Computed values

GW (G0W0 from r²SCAN) predicts that AuCl$_{3}$ [P2$_{1}$/c] (ε_[100] = -1%, uniaxial) has a calculated minimum direct band gap of 3.674 eV. hybrid DFT (HSE06) predicts that MgC$_{2}$ [C2/m] has a mean atomic volume of 12.1 A^3/atom. GAM gives H2AlCl5 [P1] (remark: doubtful: it includes the strain energy of another functional's geometry) a formation energy per atom of -0.90 eV/atom. HSE12 predicts that WCo2Zn [P4/mmm] has a calculated VBM–CBM gap of 0.00 eV. hybrid DFT (HSE06) gives Sn$_{5}$S$_{2}$Se$_{2}$Te [R3m] (+1.6% biaxial strain in (10-10), no Poisson relaxation) an average nearest-neighbor distance of 2.858 Å, a shortest S nearest-neighbour distance of 2.775 Å and a maximum distance from S to its first-shell neighbors of 3.207 Å. BLYP predicts that Hf$_{4}$BC$_{3}$ [Pm-3m] (ε_[111] = +1.6%, uniaxial) has a mean atomic volume of 13.5 A^3/atom. optB88-vdW predicts that CBrN [I4mm] has a mean atomic volume of 24.9 A^3/atom. DFT-PBEsol predicts that CaAu5Ge2 [Immm] has a calculated VBM–CBM gap of 0.00 eV. hybrid DFT (HSE06) predicts that Al$_{4}$CN$_{2}$O [I-42m] has a second-order elastic constant C$_{33}$ of 296.4 GPa, a second-order elastic constant C$_{44}$ of 161.4 GPa, a VRH Poisson's ratio of 0.258, an isotropic aggregate V$_{P}$ of 10.29 km s⁻¹, a polycrystalline transverse sound velocity of 5.877 km s⁻¹ and a Debye temperature Θ$_{D}$ from the average sound velocity of 880.9 K. hybrid DFT (HSE06) gives GaScO$_{3}$ [R-3] a calculated VBM–CBM gap of 5.96 eV. DFT-PBEsol predicts that BaAl2TiO6 [R-3] has a mean atomic volume of 13.3 A^3/atom. DFT (r2SCAN) predicts that Ga$_{3}$As$_{2}$Sb [P31m] (remark: doubtful: the gap is so narrow that the bands may be crossed or inverted) has a calculated VBM–CBM gap of 0.07 eV. MACE-MPA-0 (machine-learned potential) gives FeNb$_{8}$ [Fmmm] a formation energy per atom of 0.00 eV/atom. SG4 predicts that VNaN$_{2}$ [Fd-3m] has a bulk modulus K of 109 GPa. DFT (r2SCAN) gives Zn$_{2}$Mg$_{2}$S$_{2}$TeSe [Pm] a mean atomic volume of 24.2 A^3/atom. DFT (r2SCAN) predicts that Au$_{2}$Cu$_{2}$AgNi$_{3}$ [R3m] has a D$_{calc}$ of 12.55 g/cc, an average nearest-neighbor distance of 2.504 Å, an a of 4.224 Å, a c-axis lattice parameter of 20.68 Å and an avg. NN distance at the Au site (14 neighbors) of 2.758 Å. DFT (LDA) gives C$_{7}$H$_{6}$N$_{4}$Se [P-1] (remark: doubtful) a m$_{e}$* of 4.71 m_e. hybrid DFT (HSE06) gives AlCd$_{3}$Pt$_{4}$ [I4/mmm] a formation energy per atom of -0.63 eV/atom. r²SCAN+D4 gives C6H11Cl3O2 [P21/c] (at 2 GPa) a mean atomic volume of 9.0 A^3/atom. Measurements on C6H11Cl3O2 (P21/c) at ambient pressure find a volume of 10.45 Å³/atom (223 K, diffraction). PET-OMat-S (machine-learned potential) predicts that WIr5 [Amm2] has a formation energy per atom of -0.17 eV/atom. DFT-PBEsol predicts that VSrO$_{2}$H [P4/mmm] has a magnetic moment of 0.00 Bohr magnetons per atom. vdW-DF2 predicts that Rh$_{3}$TaB [Pm-3m] has a density of states N(E) averaged over approximately E$_{F}$ ± 0.2 eV of 1.546 states/eV per atom. QSGW gives PbHfSn$_{2}$O$_{6}$ [P4mm] a calculated minimum direct band gap of 4.219 eV. r²SCAN+rVV10 gives Ga$_{2}$CuTe$_{4}$ [Aem2] a formation energy per atom of -0.28 eV/atom.